DFT results

crystal & space group & functional & remark & heat of formation [eV/atom] & measured \\
\hline
Mo3 S7 Te1 Zr1 & No. 6 & r2SCAN+D3(BJ) & - & -1.03 & - \\
Au1 Pt3 Sn8 & No. 148 & DFT (r2SCAN) & - & -0.29 & - \\
Co3 Mn1 & No. 194 & DFT-PBEsol & - & 0.06 & - \\
Al1 Ga1 Ir1 Ni1 & No. 216 & RPA@r2SCAN & doubtful: it includes the strain energy of another functional's geometry & -0.57 & - \\
Cs2CdSnTeSe3 & Cmm2 & DFT-PBEsol & - & -0.78 & - \\
Ag1 Ga2 P1 Se2 & No. 119 & vdW-DF-cx & - & -0.36 & - \\
Co3 Cu1 Ta1 V1 & No. 160 & PET-OMat-S (machine-learned potential) & - & -0.04 & - \\
Au1 Bi1 Pd5 & No. 123 & MS-PBEl & - & -0.13 & - \\
Al2SeS & P-6m2 & r2SCAN+D3(BJ) & - & -0.92 & - \\
Ag2 Cu2 In1 Sc2 Sn1 & No. 115 & hybrid DFT (HSE06) & - & -0.35 & - \\
Co2 Ru1 Si4 W2 & No. 156 & hybrid DFT (HSE06) & - & -0.15 & - \\
N1 O2 Y1 Zr1 & No. 24 & DFT-PBEsol & - & -2.87 & - \\
Ba2 Pd1 S1 & No. 227 & DFT (r2SCAN) & - & -1.41 & - \\
Hf2 N4 Zr3 & No. 164 & DFT (r2SCAN) & - & -1.81 & - \\
Al2 Ga2 Lu3 N7 & No. 160 & PET-OMat-S (machine-learned potential) & - & -1.08 & - \\
CdSc2Ni & P4/mmm & DFT (r2SCAN) & - & -0.41 & - \\
Ba1 Bi1 Na1 Zn1 & No. 216 & DFT-PBEsol & - & -0.40 & - \\
Cr2 Cu2 O7 & No. 12 & DFT-PBEsol & - & -1.44 & - \\
Ni2 S6 V1 & No. 12 & r2SCAN+rVV10 & - & -0.60 & - \\
Hf1 O6 Sr2 Zr1 & No. 14 & SevenNet-0 (machine-learned potential) & - & -3.35 & - \\
Ga2Al2As3Sb & P3m1 & AM05 & - & -0.28 & - \\
Co7 Zr1 & No. 187 & MACE-MPA-0 (machine-learned potential) & - & 0.01 & - \\
Ba1 Cu1 Zn2 & No. 166 & rSCAN & - & -0.16 & - \\
C1 Ta1 Te2 V1 & No. 156 & RPA@r2SCAN & - & -0.48 & - \\
PtNiGeSi & Pm & DFT (r2SCAN) & - & -0.48 & - \\
Ag1 As1 K2 S3 Se1 & No. 8 & DFT-PBEsol & - & -0.52 & - \\
Sc1 Sn6 Y1 & No. 123 & DFT (LDA) & doubtful: it includes the strain energy of another functional's geometry & -0.42 & - \\
C$_{14}$H$_{12}$N$_2$S$_4$ & No. 2 & r2SCAN+D3(BJ) & - & -0.01 & - \\
Al1 Co1 Ti1 & No. 189 & rMS-RPBEl & doubtful: it includes the strain energy of another functional's geometry & -0.51 & - \\
B1 Ca1 N3 Sr2 & No. 123 & rSCAN & doubtful: it includes the strain energy of another functional's geometry & -1.18 & - \\
O3 Pb1 Si1 & No. 13 & SevenNet-0 (machine-learned potential) & - & -2.22 & formation enthalpy -1145 kJ/mol (298.15 K, critical evaluation of thermochemical measurements) \\
Cd3 Mg2 Se4 Te1 & No. 160 & r2SCAN+rVV10 & - & -0.94 & - \\